First-principles data

Compound, Space group, Case, measured, Theory, Remark, Calculated widest gap near the Fermi level [eV], Calculated gap between filled and empty levels [eV]
Ga₃Al₃As₂Sb₄, Pmm2, "Si atom occupying an As lattice site (Si_As), 1-in-8 replacement", -, HSE06, -, 0.756, 0.000
Tl₂HgSnSe₄, I4̄2m, "Te atom occupying a Se lattice site (Te_Se), 6.25% Te doping", undoped Tl2HgSnSe4 (I-42m): band gap 1.26 eV, SCAN+rVV10, "doubtful: the cells may differ in a second way, such as a distortion that only some of them made, so their differences needn't come from the stated change", 1.059, 1.059